Q: What does MACE-MPA-0 (machine-learned potential) give for HfSnO₄ (space group Pmn2₁)?
A: The E_form is -2.76 eV/atom.

Task: estimate the DFT (r2SCAN) result for LaLuO3 (space group P-3m1) (remark: doubtful: it includes the strain energy of another functional's geometry).
Answer: E_form -3.79 eV/atom

Task: estimate the PET-OMAD-S (machine-learned potential) result for PtInAl (space group F-43m).
Answer: E_form -0.59 eV/atom

Q: What does MACE-MPA-0 (machine-learned potential) give for In3PAsSb (space group Cm)?
A: The E_form is -0.18 eV/atom.

Task: estimate the DFT (LDA) result for NiLi₂H₄ (space group I4/mmm).
Answer: E_form -0.36 eV/atom

Q: What does PET-MAD-S 1.6 (machine-learned potential) give for LiPSe₂ (space group Cm)?
A: The E_form is -0.55 eV/atom.

Q: What does PET-OMAD-S (machine-learned potential) give for Al₂CdAg₅ (space group Pmm2)?
A: The E_form is -0.09 eV/atom.

Q: What does PET-OMAD-S (machine-learned potential) give for PtZr₂S₂Se₄ (space group P3m1) (remark: doubtful: it includes the strain energy of another functional's geometry)?
A: The E_form is -1.07 eV/atom.

Q: What does DFT-PBE give for NiPdPtMn (space group Pmmm)?
A: The E_form is -0.22 eV/atom.

Q: What does PET-OMat-S (machine-learned potential) give for Ti3PtSi4 (space group Pm)?
A: The E_form is -0.59 eV/atom.

Q: What does PBE+U give for Mn₄NaF₁₃ (space group I-4)?
A: The E_form is -2.69 eV/atom.

Task: estimate the DFT (r2SCAN) result for PtWTe₄ (space group Cm) (remark: doubtful: it includes the strain energy of another functional's geometry).
Answer: E_form -0.11 eV/atom

Q: What does MACE-MPA-0 (machine-learned potential) give for HgCdSTe (space group P3m1)?
A: The E_form is -0.30 eV/atom.

Q: What does AM05 give for YSc₅N₆ (space group C2/m) (remark: doubtful: it includes the strain energy of another functional's geometry)?
A: The E_form is -1.90 eV/atom.

Q: What does rev-vdW-DF2 give for Ge₂As₂Te₅ (space group P-3m1) (ordered, space group P-3m1, 0% unlike pairs)?
A: The E_form is -0.03 eV/atom.

Q: What does r²SCAN+rVV10 give for rock-salt LuS?
A: The E_form is -2.16 eV/atom.
Measurements on LuS (Fm-3m) find a formation enthalpy of -416.6 kJ/mol (powder, 298 K, Knudsen effusion mass spectrometry with Gibbs-Duhem integration).

Q: What does DFT-PBEsol give for ZnCdCl₄ (space group I-4)?
A: The E_form is -1.13 eV/atom.

Task: estimate the DFT (r2SCAN) result for TiHfMg₂O₆ (space group Fm-3m).
Answer: E_form -2.84 eV/atom

Q: What does PBEsol+D3 give for SnRb₂GeI₆ (space group P4/mmm)?
A: The E_form is -1.29 eV/atom.

Task: estimate the PET-MAD-S 1.6 (machine-learned potential) result for cubic PbCsF₃.
Answer: E_form -2.72 eV/atom

Task: estimate the DFT (r2SCAN) result for PbSi₅ (space group P3m1).
Answer: E_form 0.23 eV/atom

Task: estimate the DFT-PBE result for ScCuO₂ (space group P4/mmm).
Answer: E_form -1.78 eV/atom

Task: estimate the DFT (r2SCAN) result for ZrPdSi2 (space group Pmc21) (remark: doubtful: it includes the strain energy of another functional's geometry).
Answer: E_form -0.47 eV/atom

Q: What does DFT-PBE give for Pt₃CoGeSi₃ (space group Pm)?
A: The E_form is -0.59 eV/atom.